| compound | symmetry | system | measured | method | remark | result |
|---|---|---|---|---|---|---|
| monoclinic NaH$_4$AsO$_5$ | P2$_1$/m | - | - | PBEsol | - | average distance from As to its 4 nearest neighbors 1.718 Å |
| (10$\bar{1}$0) trigonal CrFeTe$_2$ surface | P$\bar{3}$m1 | 3.5 Å film | - | SevenNet-l3i5 (machine-learned potential) | - | E$_{surf}$ 0.50 J m⁻² |
| Cd3SeTe2 | I-4m2 | - | - | PBEsol | - | a-axis lattice constant 4.492 Å; unit cell dimension c 18.92 Å; ρ 5.839 g/cm3; average nearest-neighbor distance 2.725 Å; min. internuclear distance 2.663 Å |
| trigonal RhAsI | P3m1 | sheet, 1 layer | - | LDA | - | electronic DOS in a window of about ±0.2 eV centered on the Fermi energy 0.735 states/eV per atom |
| hexagonal LaAgO$_2$ | P6$_3$/mmc | neutral vacant silver site, 32-atom cell | - | PBEsol | doubtful | M$_{tot}$ per cell 0.000 μ_B; maximum local spin moment 0.000 μ_B |
| tetragonal KNaPbP$_2$ | P$\bar{4}$m2 | - | - | PBE | - | V/N 32.9 A^3/atom |
| BiSbSeTe2 | R3m | sheet, 2 layers | - | PBE+D3(BJ) | doubtful | CBM depth below vacuum 4.15 eV |
| ZnFe2HfO6 | R3 | - | - | PBE | - | maximum local spin moment 3.516 μ_B |
| (100) tetragonal TiVO$_4$ surface | I$\bar{4}$m2 | 7.5 Å film | - | PBE | - | workfunction 4.70 eV |
| Cd2AsBr(11-20) surface | P3m1 | 8.9 Å film | - | PBEsol | - | CBM depth below vacuum 4.36 eV |
| (010) orthorhombic NbWMo$_2$ surface | Cmm2 | 9.1 Å film | - | WC | - | workfunction 4.33 eV |
| zinc-blende GaBi | F-43m | (110) surface, 4.6 Å film | - | PBE | - | calculated smallest direct gap 1.009 eV |
| (100) monoclinic AlGaO$_3$ surface | - | 10.4 Å film | - | PBE | - | average nearest-neighbor distance 1.848 Å; film thickness (nucleus to nucleus) 9.462 Å; min. internuclear distance 1.777 Å |
| orthorhombic indium monobromide (InBr) | Cmcm | - | smallest direct gap 2.33 eV (2 K, polarised reflection) | PBE0@PBE | - | calculated smallest direct gap 2.394 eV |
| orthorhombic Zr$_2$O$_3$Se | Pmm2 | substitutional vanadium impurity at the zirconium site (next to 6 O), 1 in 8 | - | PBE | - | a-axis lattice constant 3.971 Å; b 7.228 Å; unit cell dimension c 7.538 Å; average bond length at the dopant site (6 nearest neighbors) 2.048 Å; change in average atomic volume -1.534 % |
| tetragonal Hf$_2$TiSiO$_8$ | I$\bar{4}$m2 | - | - | PBE | doubtful: it includes the strain energy of another functional's geometry | mixing energy relative to HfSiO$_4$ and HfTiO$_4$ in the I41/amd structure 8.663 meV per atom |
| monoclinic AlIn$_3$PAs$_3$ | Pm | - | - | PBE | - | B$_0$ 56 GPa |
| Ga2AlP3 | P63mc | Si substituting for P (next to 3 Al and 1 Ga), 1 in 18 | - | PBE | doubtful: it includes the strain energy of another functional's geometry | substitutional energy 2.36 eV |
| rhombohedral ScBi$_2$AlO$_6$ | R3 | substitutional cadmium impurity at the bismuth site (site 1 of 2), 25% Cd | - | HSE06 | - | calculated widest band gap in the vicinity of the Fermi level 2.841 eV; calculated ε(lowest unoccupied) − ε(highest occupied) 0.970 eV; M$_{tot}$ per cell 1 μ_B; maximum local spin moment 0.204 μ_B |
| WGeSi | - | (110) film, about 14 Å thick, with Pt for the outermost Ge | - | LDA | - | calculated energy gap 0.00 eV |
| monoclinic HfTiS$_2$Se$_2$ | Cm | - | - | PBE+D3(BJ) | - | mean interlayer distance 5.842 Å |
| (11$\bar{2}$0) trigonal WMoN$_2$ surface | P3m1 | 7.3 Å film | - | PBE | doubtful: it includes the strain energy of another functional's geometry | E$_{surf}$ 1.32 J m⁻² |
| orthorhombic Sb$_2$SeS$_2$ | Pnma | - | - | LDA | doubtful: it includes the strain energy of another functional's geometry | ΔE$_f$ -0.30 eV/atom |
| trigonal WSiC$_2$ | P3m1 | - | - | PET-OMat-S (machine-learned potential) | - | B$_0$ 217 GPa |